First-principles data

ordered W0.5Mo0.5Si2 (No. 59), neutral boron interstitial, 24-atom cell, from the pure elements
functional: DFT-LDA
remark: doubtful: it includes the strain energy of another functional's geometry
formation enthalpy: 2.69 eV

fcc cobalt metal
functional: MEAM (force field)
bulk modulus K: 195 GPa
experiment: bulk modulus 182 GPa (300 K)

Ta2AsP (Amm2)
functional: PET-OMAD-S (machine-learned potential)
formation energy: -0.69 eV per atom

D019 Mg0.25Cd0.75, mercury substituting for cadmium, 1 in 18
functional: PET-MAD-S 1.6 (machine-learned potential)
substitution energy E_sub: -0.03 eV

2H-stannic sulfide (No. 164), nanosheet, 2 layers
functional: PET-MAD-S 1.6+D3(BJ) (machine-learned potential)
cleavage energy E_cl: 0.30 J/m²

YRu3B2 (P6/mmm), C substituting for B, 25% C
functional: LAK
density of states N(E) averaged over approximately E_F ± 0.4 eV: 0.598 states/eV per atom

ordered GaSe0.5S0.5 (No. 156), chlorine substituting for selenium (site 4 of 4), 1 in 12
functional: PBE+D3(BJ)
cell length a: 3.697 Å
unit-cell edge length c: 31.26 Å
⟨d_NN⟩ (dopant site, 3-fold coordination): 2.538 Å
change in average atomic volume: -0.101 %

PtHgPb4 (No. 97)
functional: DFT (PBE)
cell length a: 7.567 Å
unit-cell edge length c: 5.691 Å
density: 12.48 g/cc
avg. NN distance r_NN: 3.071 Å
min. internuclear distance: 2.845 Å